Simulation summary

In experiments on Na2S (Fm-3m), the C11 is 81.4 GPa (antifluorite), the C12 is 33.4 GPa (antifluorite) and the C44 is 21.3 GPa (antifluorite). At the DFT (LDA) level, antifluorite Na2S (Fm-3m) shows a shear modulus (Hill average) of 19.66 GPa, a Young's modulus (Hill average) of 49.23 GPa, an elastic constant C11 of 60.05 GPa, an elastic constant C12 of 19.64 GPa and an elastic constant C44 of 19.30 GPa.

According to PBE+rVV10L, a sheet of In6TeSSe4 (remark: doubtful) has an ionization potential of 5.82 eV.

According to PBE+D3(BJ), ZrSe2 (zirconium selenide) (Fm-3m, #225) (remark: doubtful) has a density of states within about 0.2 eV of the Fermi level of 0.493 states/eV per atom.

At the DFT-PBE level, ScHfCo4 (F-43m) shows a density of states within about 0.2 eV of the Fermi level of 1.105 states/eV per atom.

At the DFT (LDA) level, Ba2OsAlSe6 (barium osmium aluminum selenide) (Fm-3m, #225) (remark: doubtful: it includes the strain energy of another functional's geometry) shows a formation energy of -0.80 eV/atom.

According to SevenNet-0 (machine-learned potential), Sr2RuSnO6 (strontium ruthenium tin oxide) (P4/mcc, #124) has a highest zone-centre vibration of the computed cell of 709.4 cm⁻¹ and an energy relative to the I4/m order of -8.956 meV/atom.

At the WC level, NiAg (R-3m) (+1.5% uniaxial strain along [0001]) shows a mean Fermi velocity of 3.092 10⁵ m/s.

At the PW91+SOC level, cubic TiC shows a calculated band gap of 0.00 eV.

At the DFT-PBEsol level, SrBaRu2O6 (strontium barium ruthenium oxide) (P4/mmm, #123) (-1% isotropic strain within the (001) plane) shows a density of states within about 0.2 eV of the Fermi level of 0.541 states/eV per atom, a spin polarisation near the Fermi level of 6.53 %, a largest spin moment on one atom of 1.086 μB and a mean in-plane stress, positive in tension of -3.756 GPa.

At the DFT-PBE level, RuCo4Si10 (ruthenium cobalt silicide) (C2/m, #12) (+0.75% [010] uniaxial strain) shows a longest distance from Co to its first shell of neighbours of 2.397 Å and a mean transverse strain of -0.265 %.

According to DFT-PBEsol, ScTaMn4 (P-6m2) (+1.6% biaxial strain in the (0001) plane) has a lattice constant a of 4.848 Å, a lattice constant c of 7.745 Å, a density of 9.387 g/cm³, a mean distance to the nearest neighbour of 2.500 Å, a shortest distance from Sc to its first shell of neighbours of 2.781 Å and a longest distance from Sc to its first shell of neighbours of 2.961 Å.

At the rev-vdW-DF2 level, CdMg5S6 (cadmium magnesium sulfide) (Cmm2, #35) shows a formation energy of -1.11 eV/atom.

In experiments on unstrained Cr2TeO6 (P42/mnm), the ordered moment is 2.45 μB (powder, for Cr, 4.2 K, neutron diffraction). At the LDA+U level, Cr2TeO6 (P42/mnm) (+1.5% biaxial strain in the (001) plane) (remark: not the ground state) shows a largest spin moment on one atom of 2.817 μB.

Experiment gives K0.5Bi0.5TiO3 (alloy, P4mm) an optical gap of 3.01 eV (ceramic, direct, UV-visible). According to DFT-PBE, KBiTi2O6 (potassium bismuth titanium oxide) (C2/m, #12) has a calculated band gap of 2.57 eV.

At the PBE+D3(BJ) level, YBiTe3 (yttrium bismuth telluride) (R3m, #160) (+1.6% isotropic strain within the (0001) plane) shows an energy relative to the unstrained cell of 3.395 meV/atom and a mean in-plane stress, positive in tension of 1.014 GPa.

At the revPBE+D3(BJ) level, Ga2SeS (P-6m2) (+2% uniaxial strain along [1-100], other dimensions held) shows a hole mass (harmonic mean over directions) of 0.304 m_e.

According to revPBE, Ti4VCN4 (Immm, #71) (-0.8% isotropic strain within the (001) plane) has a density of states within about 0.2 eV of the Fermi level of 0.457 states/eV per atom.

According to DFT-PBE, intermetallic ScFe6Al6 (Immm, #71) has a volume of 13.7 Å³/atom.

At the DFT-PBE level, Mg2PBr (R-3m, #166) shows a volume of 21.9 Å³/atom.

According to DFT (r2SCAN), AcCl3 (actinium chloride) (P6_3/m, #176) (constrained to the AcBr3 lattice) (remark: without LO-TO splitting) has a highest zone-center phonon of 211 cm-1.

Experiment gives CsGeCl3 (hexagonal) a density of 3.15 g/cm³ (298 K). At the DFT-PBE level, rhombohedral CsGeCl3 (R3m, #160) shows a lattice constant a of 7.740 Å, a lattice constant c of 9.723 Å, a density of 3.080 g/cm³, a mean distance to the nearest neighbour of 2.703 Å, a shortest distance from Cs to its first shell of neighbours of 3.879 Å and a longest distance from Cs to its first shell of neighbours of 3.997 Å.

At the MACE-MPA-0 (machine-learned potential) level, intermetallic RuCoAl2 (P4/mmm, #123) shows a formation energy of -0.63 eV/atom.

According to MACE-MPA-0+D3(BJ) (machine-learned potential), ScY2AlO6 (scandium yttrium aluminum oxide) (P-6m2, #187) has a volume of 12.7 Å³/atom.

According to DFT-PBE, NaW7 (P-4m2) (-1.5% biaxial strain in the (110) plane) has a density of states within about 0.2 eV of the Fermi level of 0.649 states/eV per atom, an energy relative to the unstrained cell of 6.733 meV/atom and a mean in-plane stress, positive in tension of -4.337 GPa.